A substitutional Zn impurity at the Al site in tetragonal ScGaAlN₃ [I4mm] (under -2% of biaxial strain in the (001) plane, 1 in 5) was studied in PBEsol, where its cell length a equals 2.987 Å, its lattice parameter c equals 13.02 Å, its mean dopant–neighbour distance over the 6 closest atoms equals 2.210 Å and its ΔV_atom/V_atom equals 1.355 %.
Within PBE, a freestanding sheet of monoclinic ordered Mo₀.₅W₀.₅S₂ [C2/m] (1 layer) is found to have an ionization potential of 5.81 eV.
Within PBEsol, cubic Al₃BP₄ [P4̄3m] is found to have a cell length a of 5.241 Å, a calculated density of 2.488 g/cm³, a mean nearest-neighbor separation of 2.161 Å and an average distance between B and its 4 nearest neighbours of 2.045 Å.
Within rVV10, a freestanding sheet of rhombohedral MoSeTe [R3m] (4 layers) (remark: doubtful) is found to have a work function of 5.43 eV.
Experimentally, Ni2Si (Pnma) has a work function of 4.94 eV. Within revPBE, a (100)-oriented surface of δ-Ni₂Si (7.4 Å film) is found to have a work function of 4.36 eV.
Measurements on HfO2 (P21/c) find a volume of 11.53 Å³/atom (diffraction). Within PBEsol, t-HfO₂ is found to have a mean atomic volume of 11.0 Å3/atom.
A neutral Sn vacancy defect (site 2 of 2) in trigonal SnSi₂ [P3m1] (24-atom cell) was studied in optB88-vdW, where its calculated energy gap between occupied and unoccupied states equals 0.000 eV.
Experimentally, GeSe (orthorhombic layered, Pnma) has an ionisation energy of 5.48 eV (XPS). A freestanding sheet of orthorhombic GeSe (4 layers) was studied in optB86b-vdW, where its ionization potential equals 4.67 eV.
Within PBE, GaAl2N3 [R3] is found to have a mean atomic volume of 11.0 Å3/atom.
FeNi2 [I4/mmm] was studied in MEAM (force field), where its elastic stiffness constant C44 equals 82.55 GPa, its Poisson's ratio (Voigt–Reuss–Hill average) equals 0.326, its longitudinal sound speed in the polycrystalline material equals 5.662 km/s, its v_t (polycrystal) equals 2.877 km/s and its Debye temperature (elastic) equals 427.3 K.
Cd8S4TeSe3 [P3m1] was studied in PBEsol+D3(BJ), where its electron effective mass equals 0.07 m_e.
Within SevenNet-l3i5 (machine-learned potential), orthorhombic ordered Sn₀.₅Si₀.₅O₂ [Cmmm] is found to have a G_VRH of 121.9 GPa and a Hill-averaged Young's modulus of 307.9 GPa.